C$_{20}$H$_{18}$N$_2$O$_6$ (P$\bar{1}$, no. 2) was studied in r2SCAN+rVV10, where its electron DOS mass m$_{de}$ equals 2.9 m0, its electron effective density of states (Nc) at 300 K equals 1.2e+20 cm^-3, its energy of the next conduction band above the lowest one equals 0.98 eV, its hole effective mass m$_p$* equals 1.9 m0, its hole density-of-states effective mass equals 2.2 m0 and its N$_v$ at 300 K equals 8e+19 cm^-3.
Within HSE06 hybrid DFT, SrAl$_2$Ge$_2$ (P$\bar{3}$m1, no. 164) is found to have a calculated band gap of 0.00 eV.
Within r2SCAN meta-GGA, BaLa$_5$Zn$_6$ (Cmmm, no. 65) is found to have a second-order elastic constant C$_{11}$ of 80.0 GPa, a second-order elastic constant C$_{12}$ of 17.7 GPa, a second-order elastic constant C$_{13}$ of 32.1 GPa, a second-order elastic constant C$_{22}$ of 79.6 GPa, a second-order elastic constant C$_{23}$ of 32.1 GPa and a second-order elastic constant C$_{33}$ of 65.0 GPa.
Within r2SCAN+rVV10, Rb$_3$Mn$_2$S$_4$ (C2/c, no. 15) is found to have a mean atomic volume of 27.8 Å3/atom.
Measurements on RbNp(SO4)2 (P21/c) find a volume of 14.26 Å³/atom (296 K, diffraction). Within r2SCAN meta-GGA, RbNp(SO$_4$)$_2$ (P2$_1$/c, no. 14) is found to have a mean atomic volume of 14.4 Å3/atom.
Within r2SCAN meta-GGA, BaZnGaGe$_2$ (I$\bar{4}$m2, no. 119) (remark: metallic, and in good metals electrons carry most of the heat) is found to have a bulk/shear modulus ratio of 1.76, a longitudinal elastic wave velocity (v$_l$) of 3.96 km/s, a speed of sound (transverse waves) of 2.25 km/s, an average speed of sound of 2.50 km/s, a T$_D$ of 264 K and a glass limit of κ$_{lat}$ of 0.59 W/(m K).
Cs$_2$GeOSeS (C2/m, no. 12) was studied in r2SCAN+rVV10, where its 5p orbital population per Cs atom (occupied states) equals 6.0, its normalized first moment of the occupied Cs 5p projected density of states about the VBM equals -7.64 eV, its 4s orbital population per Ge atom (occupied states) equals 0.9, its normalized first moment of the occupied Ge 4s projected density of states about the VBM equals -8.57 eV, its 4p orbital population per Ge atom (occupied states) equals 1.6 and its normalized first moment of the occupied Ge 4p projected density of states about the VBM equals -4.67 eV.
Rb$_2$KGaBr$_4$ (P2/m, no. 10) was studied in r2SCAN+rVV10, where its energy spacing of the two uppermost valence bands equals 1.09 eV.
Within r2SCAN+rVV10, S$_2$Cl$_2$ (Fdd2, no. 43) is found to have a G-modulus of 5.4 GPa, a Young's modulus of 13.7 GPa, a Poisson's ratio of 0.27, a D$_{calc}$ of 2.12 g/cm³, a B of 9.9 GPa and a universal elastic anisotropy (A$_U$) of 0.82.
Within r2SCAN+U, Ba$_2$FeScO$_5$ (P2$_1$/m, no. 11) is found to have a net magnetization of 0.00 μ_B/atom.
Within r2SCAN meta-GGA, KDyP$_4$O$_{12}$ (C2/c, no. 15) is found to have an effective electron mass in the b direction of 0.50 m0, an electron mass 17° off the a-axis of 0.52 m0 and a conduction-band effective mass at 17° from the normal to the (001) plane of 0.56 m0.
Mg$_3$W$_2$Al$_{18}$ (Fd$\bar{3}$m, no. 227) was studied in r2SCAN meta-GGA, where its CIE L* equals 85, its a* coordinate in CIELAB color space equals 1, its b* coordinate in CIELAB colour space equals 0.00 and its chroma C* equals 1.